compound & symmetry & functional & remark & E_form [eV atom⁻¹] & measured \\
\hline
Rb₂Sr₈Si₃S₅ & Fmm2, #42 & DFT (r2SCAN) & - & -1.1 & - \\
Zn₂Ge₃Pb₃O₈ & P4mm, #99 & DFT (LDA) & doubtful: it includes the strain energy of another functional's geometry & -1.2 & - \\
GaBNP & P-6m2, #187 & PBE+D3 & - & -0.1 & - \\
vacancy-ordered double perovskite rubidium hexabromostannate & Fm-3m, #225 & DFT (r2SCAN) & - & -1.5 & - \\
AgInSn & P3m1, #156 & SevenNet-l3i5 (machine-learned potential) & doubtful: it relaxed to a cell whose proportions differ from the given one's by over 8% & 0.0 & - \\
boron nitride & P-6m2, #187 & DFT-PBEsol & - & 1.1 & BN (hexagonal, P63/mmc): formation enthalpy = -254.4 kJ/mol, or -1.318 eV/atom (298 K) \\
HfMoO₅ & I4mm, #107 & revTPSS & doubtful: it includes the strain energy of another functional's geometry & -2.4 & - \\
BaAlGeH & P3m1, #156 & DFT (r2SCAN) & doubtful: it includes the strain energy of another functional's geometry & -0.6 & - \\
Y₂CdS₄ thiospinel & - & DFT-PBE & - & -1.7 & - \\
InBN₂ & P3m1, #156 & DFT-PBE & doubtful: it includes the strain energy of another functional's geometry & 0.2 & - \\
EuIrIn & Pnma & PBE+U & - & -0.4 & - \\
Sr3HfMn2O9 & P4mm & r2SCAN+rVV10 & doubtful: it includes the strain energy of another functional's geometry & -3.0 & - \\
VTaCSi & R3m, #160 & DFT-PBE & - & -0.4 & - \\
AlBP₂ & P3m1, #156 & rev-vdW-DF2 & - & 0.0 & - \\
B2 ZrPd & Pm-3m & MACE-MPA-0 (machine-learned potential) & - & -0.6 & ZrPd (Cm): formation enthalpy = -0.6353 eV/atom (high-temperature mixing calorimetry at 1400 K) \\
FeCoNi₂B₄ & Pm, #6 & DFT-PBEsol & doubtful: it includes the strain energy of another functional's geometry & -0.4 & - \\